First-principles data

crystal, symmetry, system, measured, functional, remark, result
L21 Ru₂TiSn, -, "(110) surface plane, 8.8 Å film", -, LDA, doubtful: it includes the strain energy of another functional's geometry, surface energy 2.44 J/m²
K₅Ba₂Sb₃, -, "(100)-oriented slab, about 9 Å thick (on the ordered crystal's own axes), with Na for the outermost K", -, LDA, -, work function 2.23 eV
CoNiGeSi, -, "(001) film, about 9 Å thick (on the ordered crystal's own axes), with Ru for the outermost Co", -, r2SCAN, -, work function 4.52 eV
CoRuPt₂Ni₄Si₈, "Cm, #8", -, -, MS2, -, density of states within about 0.4 eV of the Fermi level 0.317 states/eV per atom
Sr₂LaRuO₆, "R3̄, #148", -, -, PBEsol, -, magnetic moment 0.30 μB per atom
Mn6MgInC2, Fm-3m, -, -, PBEsol, doubtful, Young's modulus (Hill average) 244.5 GPa; Poisson's ratio (Hill average) 0.267; longitudinal speed of sound in a polycrystal 6.506 km/s
ordered Hf₀.₅Zr₀.₅O₂, "P2₁/m, #11", "(010) surface plane, 3.6 Å film", -, PBE, -, ionization energy 5.91 eV
TaWC, "P3m1, #156", "(112̄0) surface plane, 6.1 Å film", -, PBE, -, work function 3.61 eV
rock-salt CaSe, Fm-3m, "(001) surface, 8.9 Å film", CaSe (Fm-3m): electron affinity = 2.32 eV (temperature dependence of conductivity and thermionic emission), HSE06@PBE, -, electron affinity 1.94 eV
Pb₂SnSeTe₂, "P3̄m1, #164", "(101̄0) surface plane, 15.7 Å film", -, optB88-vdW, -, theoretical band gap 0.47 eV
Zr₂IrAuSn₂, "R3m, #160", -, -, MACE-MPA-0 (machine-learned potential), -, lowest optical phonon at the zone centre (negative if imaginary) 62.04 cm⁻¹
ordered Bi₂S₁.₅Te₁.₅, -, "As substituting for S (3-fold site) in a sheet, 1 in 6", -, r2SCAN, -, substitution energy 1.62 eV
InGaAs2, P3m1, "(11-20) surface, 8.3 Å film", "bulk Ga0.5In0.5As (alloy, F-43m): band gap = 0.75 eV", r2SCAN0, -, theoretical band gap 2.73 eV
CoCrS₂Br₂, "Pmm2, #25", "freestanding sheet, 1 layer", -, r2SCAN, doubtful: it includes the strain energy of another functional's geometry, formation energy -0.81 eV per atom
FeNi₃, "Fm3̄m, #225", -, -, MEAM (force field), doubtful: the cell and its end members may not have kept one structure, energy of mixing from Fe and Ni in the Im-3m structure -47.14 meV/atom
In₄TeSe₂S, "Pm, #6", -, -, PBE+D3(BJ), -, lattice constant a 7.023 Å; lattice constant b 4.076 Å; lattice constant c 8.790 Å; density 5.323 g/cm³; mean distance to the nearest neighbour 2.643 Å; β of the conventional cell 105.6 °
wolframite-type manganese molybdate, "P2/c, #13", "(001) surface plane, 7.5 Å film", -, PBE, not the ground state, ionization energy 5.46 eV
tetragonal yttrium oxyfluoride, "P4/nmm, #129", "(100) surface plane, 7.6 Å film", -, HSE06@PBE, -, ionization energy 6.56 eV
NbWS₄, "Pmma, #51", "freestanding sheet, 1 layer", -, PBE, -, work function 5.90 eV
rock-salt holmium bismuthide, -, -, "formation enthalpy = -224 kJ/mol, or -1.161 eV/atom (powder, 298 K, high-temperature direct synthesis calorimetry)", PBEsol, doubtful, formation energy -0.86 eV per atom
rock-salt hafnium nitride, "Fm3̄m, #225", "(001) surface plane, 9.1 Å film", -, PBE, -, surface energy 1.55 J/m²
A15 Ta3Au, Pm-3n, -, -, r2SCAN, doubtful, density of states within about 0.4 eV of the Fermi level 1.062 states/eV per atom
monoclinic hafnium oxide, -, "(001) surface plane, 5.2 Å film", "bulk HfO2 (monoclinic, P21/c): band gap = 5.8 eV", TPSS, -, theoretical band gap 4.60 eV
BiP (bismuth phosphide), "R3m, #160", -, -, PBEsol, -, volume 24.7 Å³ per atom
TiSnSe, "P3m1, #156", "(112̄0) surface plane, 5.0 Å film", -, PBEsol, -, mean distance to the nearest neighbour 2.566 Å; distance between the film's outermost nuclei 4.730 Å; shortest distance between two atoms 2.441 Å
Ti₂AlN MAX phase, -, "neutral vacancy on the Ti sublattice, 32-atom cell", -, r2SCAN, -, density of states within about 0.4 eV of the Fermi level 0.409 states/eV per atom
PdNi₂, "P3̄m1, #164", "(112̄0) surface plane, 5.3 Å film", -, vdW-DF-cx, -, work function 4.44 eV
AlB3Sb2As2, Pm, -, -, r2SCAN, -, volume 18.5 Å³ per atom
Ti₆SeS₅, "P6̄m2, #187", "Te substituting for S (site 2 of 3), 5% Te", -, PBEsol, -, lattice constant a 3.259 Å; lattice constant c 19.47 Å; mean distance from the doped site to its 6 nearest neighbours 2.651 Å; change in volume per atom 1.998 %
Si₂GeN₄, "P2₁/m, #11", "(010) surface plane, 5.9 Å film", -, PBE+D3(BJ), -, ionization energy 6.17 eV
cubic indium nitride, -, "(110) surface plane, 3.6 Å film", -, MACE-MPA-0 (machine-learned potential), -, surface energy 0.99 J/m²
L11 PtCu, R-3m, -, -, PW91, -, density of states within about 0.4 eV of the Fermi level 0.493 states/eV per atom